Simulation summary

| crystal | symmetry | system | observed | method | remark | maximum zone-center phonon frequency (no LO-TO splitting) [1/cm] |
|---|---|---|---|---|---|---|
| magnesium cadmium zinc selenide MgCd₂ZnSe₄ | R3m, no. 160 | - | - | r2SCAN meta-GGA | without LO-TO splitting | 306 |
| Mg-Ir-Ga compound MgIrGa | I4mm, no. 107 | -1% equibiaxial strain in (001) | - | HSE06 hybrid DFT | without LO-TO splitting | 328 |
| molybdenum carbide Mo₄C₃ | R3m, no. 160 | - | - | DFT (PBEsol) | without LO-TO splitting | 690 |
| MgSO4 | Cmcm | - | MgSO4 (Pnma): highest zone-centre phonon 1256 cm⁻¹ (powder, Raman spectroscopy) | r2SCAN meta-GGA | without LO-TO splitting | 1244 |
| VB3 | R-3m | - | - | PET-MAD-S 1.6 (machine-learned potential) | without LO-TO splitting | 993 |
| A15 Ta3Au | Pm-3n | +0.5% uniaxial strain along [001] | - | HSE12s | without LO-TO splitting | 253 |
| Mg-Pt-In compound MgPtIn | F4̄3m, no. 216 | - | - | DFT (PBEsol) | without LO-TO splitting | 233 |
| SSeSn₂Te₂ | P3m1, no. 156 | +1% equibiaxial strain in (0001) | - | r²SCAN+D3(BJ) | without LO-TO splitting | 271 |
| Ruddlesden-Popper O₄Sr₂Ti | I4/mmm, no. 139 | [110], [001] shear strain component = +1.2% | unstrained O4Sr2Ti (I4/mmm): highest zone-centre phonon 578 cm⁻¹ (powder, Raman) | r2SCAN meta-GGA | without LO-TO splitting | 564 |
| In₂S₂Se | Cc, no. 9 | - | - | PET-OMat-S (machine-learned potential) | without LO-TO splitting | 335 |
| C₅Si₄Ti | I4̄m2, no. 119 | - | - | r2SCAN meta-GGA | without LO-TO splitting | 900 |
| gold bismuth selenide Au₃BiSe₄ | C2/m, no. 12 | - | - | PET-OMAD-S (machine-learned potential) | without LO-TO splitting | 213 |